Q: What does r²SCAN+rVV10 give for VSn3Se5Te3 in P3m1?
A: The magnetic moment per atom is 0.10 μB per atom.

Q: What does HSE12 give for Ti₂MnF₉ in #164?
A: The magnetic moment per atom is 0.50 μB per atom.

Task: estimate the LDA result for FeIr4In3 in P4/mmm (-2.4% biaxial strain in the (001) plane).
Answer: magnetic moment per atom 0.46 μB per atom

Q: What does HSE06 give for VPt₂SSe₅ in #156 (ferromagnetic (101̄0) planes stacked antiferromagnetically)?
A: The magnetic moment per atom is 0.00 μB per atom.

Task: estimate the HSE03 result for NiPd₂Fe in #123 (+2% isotropic strain within the (001) plane).
Answer: magnetic moment per atom 1.31 μB per atom

Q: What does LDA give for Ta₂Ag₉Ni in #123 (cell parameters taken from Ta₂Pt₉Ni) (remark: doubtful: a missing or small moment may come from starting with too little spin, or none)?
A: The magnetic moment per atom is 0.00 μB per atom.

Task: estimate the PBEsol result for Cu5Ni4 in I4/mmm (on the lattice of Mo5Ni4).
Answer: magnetic moment per atom 0.11 μB per atom

Q: What does PBEsol give for Rh₈Co in #139 (at 6 GPa)?
A: The magnetic moment per atom is 0.15 μB per atom.

Q: What does HSE06 give for Ba4NiAgO8 in Cmmm (+2% uniaxial strain along [100])?
A: The magnetic moment per atom is 0.02 μB per atom.

Task: estimate the r²SCAN result for LiCe₂RuO₆ in #12.
Answer: magnetic moment per atom 0.10 μB per atom

Task: estimate the r²SCAN result for Fe7Pt9 in I4/mmm (remark: not the ground state).
Answer: magnetic moment per atom 0.28 μB per atom

Q: What does LDA give for Co in #223?
A: The magnetic moment per atom is 1.61 μB per atom.
When Co (P63/mmc) is measured, the saturation moment per atom is 1.715 μB (single crystal, Magnetic balance from -183 degC up).

Task: estimate the LDA result for BaCoO₂H in #123.
Answer: magnetic moment per atom 0.36 μB per atom

Task: estimate the PBEsol+SOC result for Co₂Al₃ in #139 (at 4.5 GPa).
Answer: magnetic moment per atom 0.20 μB per atom

Task: estimate the rMS-RPBEl result for PdNi2 in P-3m1 (+1.5% biaxial strain in the (0001) plane, other dimensions held).
Answer: magnetic moment per atom 0.61 μB per atom

Q: What does MS0 give for Ca₂VInAl₂S₈ in #111?
A: The magnetic moment per atom is 0.14 μB per atom.

Task: estimate the PBEsol result for EuCoZn₃ in #221.
Answer: magnetic moment per atom 1.38 μB per atom

Task: estimate the HSE12s result for Mn₅B₂ in #15 (uniaxial [010] strain of +3%, laterally clamped) (remark: doubtful: the result may owe much to the strain of another method's geometry).
Answer: magnetic moment per atom 2.39 μB per atom

Q: What does LDA give for Cu₂As₂O₇ in #12 (uniaxially strained by +1.6% along [001]) (remark: doubtful: the run may have ended in a false, metastable or unconverged electronic or spin state)?
A: The magnetic moment per atom is 0.00 μB per atom.

Q: What does HISS give for FeCoSi in #62 (at 2.5 GPa) (remark: doubtful: the run may have ended in a false, metastable or unconverged electronic or spin state)?
A: The magnetic moment per atom is 1.24 μB per atom.

Q: What does r²SCAN give for FeRh2Ge in Fm-3m?
A: The magnetic moment per atom is 0.94 μB per atom.
As measured, FeRh2Ge (L21 type, tetragonally distorted, I4/mmm) has a saturation moment per atom of 0.547 μB (77 K, in 3 kOe field, may be unsaturated).

Task: estimate the PBEsol+SOC result for UGa₂ in #191 (remark: doubtful: the cell's symmetry or starting geometry may have kept it from a lower structure).
Answer: magnetic moment per atom 0.61 μB per atom
In the lab, it shows a saturation moment per atom of 1.023 μB (4.2 K, saturation magnetization along the easy a axis).

Q: What does LDA give for MnCoGe in #194 (uniaxially strained by -2.25% along [112̄0])?
A: The magnetic moment per atom is 1.02 μB per atom.
In the lab, unstrained MnCoGe (Ni2In type, P63/mmc) shows a saturation moment per atom of 0.9 μB.

Q: What does r²SCAN give for ordered NiS₀.₅Se₀.₅ in #115 (cell parameters taken from Pt₂SSe) (remark: doubtful)?
A: The magnetic moment per atom is 0.18 μB per atom.

Q: What does rVV10 give for ZnMnO₂F₂ in #65?
A: The magnetic moment per atom is 0.50 μB per atom.

Q: What does r²SCAN give for MnNi₂Al₃ in #123?
A: The magnetic moment per atom is 0.00 μB per atom.

Task: estimate the PBEsol result for Cs₂MnF₅ in #123 (+1.5% isotropic strain within the (001) plane) (remark: not the ground state).
Answer: magnetic moment per atom 0.50 μB per atom

Task: estimate the HSE12s result for MnRu2Ga in R-3m (-0.75% biaxial strain in the (10-10) plane).
Answer: magnetic moment per atom 0.10 μB per atom

Task: estimate the HSE12s result for Fe₃CoPtNi₇ in #47 ((001) biaxial strain, ε∥ = +1%, ε⊥ = 0).
Answer: magnetic moment per atom 1.56 μB per atom

Task: estimate the r²SCAN result for VCrPt₆ in #123 (-1.5% isotropic strain within the (001) plane).
Answer: magnetic moment per atom 0.53 μB per atom

Q: What does PBEsol give for NpPd₂Ge₂ in #139?
A: The magnetic moment per atom is 0.77 μB per atom.

Task: estimate the PBEsol result for monoclinic NiWO₄ (at 4 GPa).
Answer: magnetic moment per atom 0.33 μB per atom